We ran SevenNet-0 (machine-learned potential) on ordered Mg0.5Hg0.5S [P3m1, no. 156] and found that its cell volume per atom is 25.1 Å³/atom. Experiment gives unstrained LaScO3 (Pnma) a band gap of 6.0 eV (onset of optical conductivity). We ran LDA on orthorhombic LaScO3 ((001)-plane biaxial strain: +1.6%) and found that its computed min. direct gap is 3.944 eV. We ran MACE-MPA-0 (machine-learned potential) on Cr4In [I4/m, no. 87] and found that its formation energy is 0.29 eV atom⁻¹. When ordered CrSe1.5S0.5 [Cm, no. 8] is calculated with rVV10 (remark: doubtful), the cell volume per atom is 19.2 Å³/atom. Measurements on SnSe2 (trigonal, P-3m1) find a density of 6.01 g/cm³. When SnSe2 [Pa-3, no. 205] is calculated with r2SCAN, the ρ is 5.161 g/cm³, the ⟨d_NN⟩ is 2.595 angstrom, the unit cell dimension a is 7.088 angstrom and the mean bond length between the Sn site and its 6 nearest neighbours is 3.017 angstrom. When HfZr2S6 [C2/m, no. 12] is calculated with PBEsol (remark: doubtful), the static dielectric constant κ is 38.7. We ran PBEsol on Zn5SeS3Te [Cm, no. 8] and found that its formation energy is -0.68 eV atom⁻¹. We ran r2SCAN on Ba9Te2Se [C2/m, no. 12] and found that its mean density of states in a window of roughly ±0.4 eV centred on E_F is 1.225 states/eV per atom, its polycrystalline shear modulus in the Voigt-Reuss-Hill approximation is 4.55 GPa, its E_Hill is 12.21 GPa, its maximum zone-centre phonon frequency ω_max of the modelled cell is 110.3 1/cm, its ΔH_mix relative to Ba3Se (R-3m) and Ba3Te (R-3m) is 3.887 meV atom⁻¹ and its Poisson's ratio (Hill) is 0.342. We ran PBEsol on Ir6Cd3Al2Ga [Cmmm, no. 65] and found that its cell volume per atom is 14.8 Å³/atom. When CsRb2Ir3Se6 [Cm, no. 8] is calculated with HSE06, the cell volume per atom is 24.5 Å³/atom. We ran PBEsol on Y2HfIn3 [P4/mmm] and found that its (ρλ)_ab is 11.25 10⁻¹⁶ Ω m², its c-axis resistivity scaling figure of merit (ρ_0λ) is 27.25 10⁻¹⁶ Ω m², its Poisson's ratio (Hill) is 0.284, its longitudinal acoustic velocity (polycrystalline average) is 3.924 km s⁻¹, its transverse sound velocity v_t of the polycrystalline aggregate is 2.155 km s⁻¹ and its Debye temperature derived from elastic moduli is 249.5 K. We ran r2SCAN on MoCu4 [I4/mmm, no. 139] and found that its electrical resistivity at 300 K is 7.8 μΩ·cm.